Simulation summary

HSE06 gives Cu$_{2}$SiS$_{2}$Se (Imm2, #44) a mean atomic volume of 19 Å³/atom.
r2SCAN gives Sc3IrRuTl (I4/mmm) a mean atomic volume of 19 Å³/atom.
HSE06 predicts that Fe3CoNi2Zn2N2 (Fmmm) has a mean atomic volume of 11 Å³/atom.
vdW-DF2 predicts that GaZn$_{2}$AgBa (Imm2, #44) has a mean atomic volume of 26 Å³/atom.
PBEsol predicts that W$_{2}$InCuO$_{8}$ (C2/c, #15) has a mean atomic volume of 11 Å³/atom. When it is measured, the volume is 11.68 Å³/atom (diffraction).
WC predicts that RhTa$_{5}$ (P4/mmm, #123) has a mean atomic volume of 17 Å³/atom.
r2SCAN gives SnSi2 (Imma) a mean atomic volume of 24 Å³/atom.
r2SCAN predicts that Rh10SnPb (C2/m) has a mean atomic volume of 15 Å³/atom.